Calculated properties

r²SCAN gives Ni$_{6}$CrSi (P4/mmm, tetragonal) (NM calculation) a cell volume per atom of 10.5 A^3/atom. PBE predicts that Ba3Rh4Sn4 (I-43m) has a cell volume per atom of 26.1 A^3/atom. Measurements on Tm2O3 (Ia-3) find a volume of 14.43 Å³/atom (diffraction). r²SCAN predicts that Tm$_{2}$O$_{3}$ (Pmn2$_{1}$, orthorhombic) has a cell volume per atom of 13.3 A^3/atom. r²SCAN predicts that CuThAsO (P4/nmm, tetragonal) has a cell volume per atom of 16.6 A^3/atom. PBE gives Sr2As2Te (I4/mmm) a cell volume per atom of 29.2 A^3/atom. In experiments on Ca2BN2F (Pnma), the volume is 13.91 Å³/atom (diffraction). r²SCAN predicts that Ca2BN2F (R-3m) has a cell volume per atom of 14.9 A^3/atom. PBE predicts that LaSeCl (P-62m, hexagonal) has a cell volume per atom of 27.0 A^3/atom. r2SCAN+U gives Cr$_{3}$InCa$_{2}$O$_{8}$ (R-3m, rhombohedral) a cell volume per atom of 12.3 A^3/atom. PBE gives TiCu$_{4}$S$_{4}$ (Cmc2$_{1}$, orthorhombic) a cell volume per atom of 18.4 A^3/atom. r2SCAN+rVV10 predicts that CeCs$_{2}$At$_{6}$ (P6$_{3}$mc, hexagonal) has a cell volume per atom of 48.8 A^3/atom. r2SCAN+rVV10 predicts that LuTlSCl$_{2}$ (Pnma, orthorhombic) has a cell volume per atom of 26.0 A^3/atom. r²SCAN gives ZrYAsSe (R3m, rhombohedral) a cell volume per atom of 22.4 A^3/atom. PBE gives SrLi$_{2}$Te$_{2}$ (I4/mmm, tetragonal) a cell volume per atom of 27.0 A^3/atom. Experiment gives Ba2TiO4 (P21/c) a volume of 17.61 Å³/atom (diffraction). r²SCAN predicts that Ba2TiO4 (Cmcm) has a cell volume per atom of 15.4 A^3/atom. r²SCAN predicts that Co$_{4}$LaB (P6/mmm, hexagonal) (NM calculation) has a cell volume per atom of 12.5 A^3/atom. optB86b-vdW gives Rb$_{3}$Cl$_{2}$ (R-3m, rhombohedral) a cell volume per atom of 44.5 A^3/atom. PBE predicts that BeLiNaCl$_{4}$ (I-4, tetragonal) has a cell volume per atom of 25.8 A^3/atom. r²SCAN predicts that double perovskite UZnBa$_{2}$O$_{6}$ has a cell volume per atom of 14.8 A^3/atom. r²SCAN predicts that arsenopyrite-type FeAsTe has a cell volume per atom of 18.0 A^3/atom. vdW-DF-cx predicts that TbLuCl6 (P-6) has a cell volume per atom of 22.8 A^3/atom. r2SCAN+rVV10 gives Na3InBr6 (P-31c) a cell volume per atom of 29.3 A^3/atom. r²SCAN predicts that NiCuF$_{6}$ (R-3, rhombohedral) has a cell volume per atom of 10.8 A^3/atom. In the lab, Hg2Y (P6/mmm) shows a volume of 23.23 Å³/atom (diffraction). PBE predicts that Hg$_{2}$Y (P6/mmm, hexagonal) has a cell volume per atom of 24.4 A^3/atom. In the lab, Sn2CsCl5 (I4/mcm) shows a volume of 30.91 Å³/atom (diffraction). r²SCAN predicts that Sn$_{2}$CsCl$_{5}$ (I4/mcm, tetragonal) has a cell volume per atom of 31.7 A^3/atom.